DFT results

With PET-OMAD-S (machine-learned potential), we obtain for orthorhombic Pt5Tl (No. 65) a lowest optical phonon frequency at Γ (imaginary shown as negative) of 81.64 1/cm.

With MEAM (force field), we obtain for Pt2Mo-type VNi2 (+1.6% biaxial strain in the (010) plane, other dimensions held) (remark: doubtful: it relaxed to a cell whose proportions differ from the given one's by over 8%) a lowest optical phonon frequency at Γ (imaginary shown as negative) of 199.4 1/cm.

With PET-OMat-S (machine-learned potential), we obtain for rhombohedral In3Al4P4Sb3 (No. 160) (remark: without LO-TO splitting) a top zone-centre optical mode of 401 1/cm.

With DFT-PBEsol, we obtain for InTe (Fm-3m) (+2.4% biaxial strain in the (111) plane) a volume of 30 Å³/atom. Experimentally, unstrained InTe (Fm-3m) has a volume of 29.22 Å³/atom (diffraction).

Calculations on orthorhombic CaSn (No. 63) with DFT (LDA) yield a D(E) averaged from about 0.2 eV below to about 0.2 eV above E_F of 0.526 states/eV per atom and an average band velocity magnitude at E_F of 4.083 10⁵ m/s.

With DFT-PBEsol, we obtain for trigonal MgCd3SeTe3 (No. 156) a m_h* (harmonic average over directions) of 0.223 mₑ, a polycrystalline shear modulus in the Voigt-Reuss-Hill approximation of 12.98 GPa, an E_Hill of 35.27 GPa, a C11 of 60.16 GPa and a C12 of 34.67 GPa.

With DFT-PBEsol, we obtain for monoclinic Cs4Cu4Te3Se (No. 8) (-4.5% uniaxial strain along [100], other dimensions held) an energy difference ΔE with respect to the unstrained lattice of 6.002 meV atom⁻¹ and a uniaxial normal stress (compression negative) of -1.120 GPa.

With DFT-HSE06, we obtain for trigonal YScGaN3 (No. 156) (+1% uniaxial strain along [1-100]) a calculated band gap of 1.8 eV.

Calculations on inverse Heusler Ti2CoSi (on the lattice of Ti2CoGa) with PBEsol+SOC yield a magnetic moment per atom of 0.7 μB/atom.

Calculations on rhombohedral In5NAs3Sb (No. 160) with BEEF-vdW yield a D(E) averaged from about 0.2 eV below to about 0.2 eV above E_F of 0.106 states/eV per atom.

Calculations on orthorhombic Ru3PdAl4 (No. 47) with DFT-r2SCAN yield a formation energy per atom of -0.8 eV atom⁻¹.

With HSEsol, we obtain for hexagonal BaPt3Ge2 (No. 191) a calculated band gap of 0.0 eV.

With DFT-PBEsol, we obtain for tetragonal Rb5AuI4 (No. 139) a calculated lowest direct band-gap energy E_dir of 3.003 eV.

Calculations on monoclinic SrNb2O6 (No. 12) with MGGAC yield a CBM effective mass of 1.18 mₑ.

Calculations on YW2Si2C (P4/mmm) with DFT-HSE06 (remark: doubtful: it includes the strain energy of another functional's geometry) yield a formation energy per atom of -0.4 eV atom⁻¹.

Calculations on Cs2YbCl4 (I4/mmm) (-0.75% biaxial strain in the (001) plane) with DFT-HSE06 yield a calculated band gap of 2.8 eV.

With DFT-r2SCAN, we obtain for Ga2Y3N5 (R3m) a calculated band gap of 1.3 eV.

With DFT-PBEsol, we obtain for tetragonal MoTa2W3 (No. 123) a C33 of 468.4 GPa, a C44 of 112.4 GPa, a directionally averaged bare plasma frequency of 7.161 eV, an ab-plane unscreened plasma frequency of 7.331 eV, a free-carrier plasma energy in the c direction of 6.807 eV and an orientation-averaged ρλ product of 8.822 10⁻¹⁶ Ω m².

Calculations on tetragonal Ti3Pt3Ge2Pb (No. 119) with HSEsol yield a calculated lowest direct band-gap energy E_dir of 1.450 eV.

Calculations on Ga5N3As2 (R3m) (at 7.5 GPa) with MACE-MPA-0 (machine-learned potential) (remark: doubtful: it relaxed to a cell whose proportions differ from the given one's by over 8%) yield a volume of 14 Å³/atom.

With DFT-PBEsol, we obtain for rhombohedral RuAuF6 (No. 148) (remark: not the ground state) a C11 of 17.51 GPa, a C12 of 13.20 GPa, a C13 of 15.12 GPa, a C33 of 29.08 GPa, a C44 of -0.99 GPa and a largest atomic spin magnetic moment of 1.557 μ_B.

Calculations on rhombohedral GdRbS2 (No. 166) with DFT-PBEsol yield a magnetic moment per atom of 1.8 μB/atom.

Calculations on tetragonal BiNbO4 (No. 141) with DFT-PBEsol yield a CBM effective mass of 0.48 mₑ.

Calculations on trigonal Pb6STe5 (No. 164) with DFT-HSE06 yield a calculated band gap of 1.1 eV.

Calculations on tetragonal Mo2IrZn (No. 123) with DFT-r2SCAN yield a volume of 15 Å³/atom.

Calculations on rhombohedral Ga6ScAlO12 (No. 148) with GFN1-xTB (tight binding) yield a volume of 11 Å³/atom.

With PET-OMAD-S (machine-learned potential), we obtain for rhombohedral Hg2Zn5S4Se3 (No. 160) a polycrystalline shear modulus in the Voigt-Reuss-Hill approximation of 24.47 GPa, an E_Hill of 65.03 GPa, a C11 of 92.31 GPa, a C12 of 47.06 GPa, a C13 of 42.36 GPa and a C33 of 123.7 GPa.

With DFT-PBEsol, we obtain for monoclinic AlIn3P3Sb (No. 6) (+2.4% uniaxial strain along [100], other dimensions held) an energy difference ΔE with respect to the unstrained lattice of 4.103 meV atom⁻¹ and a uniaxial normal stress (compression negative) of 2.031 GPa.

With DFT-HSE06, we obtain for tetragonal Mo7Ag (No. 123) a D(E) averaged from about 0.2 eV below to about 0.2 eV above E_F of 0.662 states/eV per atom.

Calculations on orthorhombic TiGeO4 (No. 65) (+1.5% uniaxial strain along [001]) with PBEsol+U yield a calculated lowest direct band-gap energy E_dir of 1.474 eV.

Calculations on trigonal ZrNbCSi (No. 164) with DFT-r2SCAN yield a density of 6.190 g cm⁻³, an avg. NN distance r_NN of 2.369 Å, a lattice parameter along the a axis of 3.273 Å, a lattice constant c of 12.97 Å and an average distance from the Si site to its 6 nearest neighbors of 2.755 Å.

Calculations on tetragonal ScZrTi2Bi2 (No. 107) with LAK yield a calculated band gap of 0.0 eV.